PET-OMat-S (machine-learned potential) predicts that NaTiSSe in Pmm2 (+1% biaxial strain in the (001) plane) has a cell volume per atom of 27.3 Å3/atom. DFT (PBE) gives SmO in P63/mmc (at 12 GPa) a cell volume per atom of 17.0 Å3/atom. In experiments on SmO (Fm-3m) at ambient pressure, the volume is 15.52 Å³/atom (diffraction). PET-OMat-S+D3(BJ) (machine-learned potential) gives Zr2GeSiO8 in I-4, tetragonal (-2% biaxial strain in the (100) plane) a cell volume per atom of 10.0 Å3/atom. PET-OMAD-S (machine-learned potential) predicts that InSc2Y3As6 in P3m1, trigonal has a cell volume per atom of 22.3 Å3/atom.